Calculated properties

Within DFT-PBE, HfSiO4 (Cmmm) (-1% biaxial strain in the (001) plane) is found to have a theoretical band-gap energy of 1.90 eV. Experimentally, unstrained HfSiO4 (amorphous) has a band gap of 6.0 eV.
Within DFT-PBE, MgZn2O3 (P3m1) (+2.25% biaxial strain in the (0001) plane) is found to have a theoretical band-gap energy of 1.18 eV. In the lab, MgZn2O3 (alloy, P63mc) shows a band gap of 3.99 eV (film, optical transmission).